Q: What does HSE06+D3 give for 4H-gallium(II) selenide?
A: The volume is 25.2 Å³ per atom.
In the lab, it shows a volume of 24.41 Å³/atom (diffraction).

Task: estimate the HSE06 hybrid DFT result for NaLaCu2I6 [R-3].
Answer: volume 39.6 Å³ per atom

Q: What does DFT (PBEsol) give for U2BiN2 [I4/mmm] (+0.8% biaxial strain in the (001) plane)?
A: The volume is 18.4 Å³ per atom.
As measured, unstrained U2BiN2 (I4/mmm) has a volume of 19.37 Å³/atom (diffraction).

Q: What does r2SCAN meta-GGA give for CaPdGa4 [Cmcm, No. 63]?
A: The volume is 18.4 Å³ per atom.

Task: estimate the r2SCAN meta-GGA result for SrMgPt4Sn2 [R-3m] (+1% uniaxial strain along [0001]).
Answer: volume 20.3 Å³ per atom

Task: estimate the PET-MAD-S 1.6 (machine-learned potential) result for MgSn2P2 [R-3m, No. 166].
Answer: volume 22.6 Å³ per atom

Q: What does DFT (PBEsol) give for Rh4Co4Hg4Al3Ga [P-43m, No. 215]?
A: The volume is 14.2 Å³ per atom.

Q: What does MACE-MPA-0 (machine-learned potential) give for Pt4Cu2Se3S3 [P3m1]?
A: The volume is 18.4 Å³ per atom.

Task: estimate the DFT (PBEsol) result for Ba2CdSe2F2 [P-4m2, No. 115].
Answer: volume 24.2 Å³ per atom

Q: What does MACE-MPA-0 (machine-learned potential) give for In5GaSb6 [C222, No. 21]?
A: The volume is 35.0 Å³ per atom.

Q: What does r2SCAN meta-GGA give for Sc2O3 (scandium(III) oxide) [R-3c, No. 167]?
A: The volume is 11.7 Å³ per atom.
In the lab, Sc2O3 (Ia-3) shows a volume of 11.92 Å³/atom (diffraction).

Q: What does HSE06 hybrid DFT give for ZnAl4As4S [R3m, No. 160] (-3.6% (0001) biaxial strain)?
A: The volume is 21.2 Å³ per atom.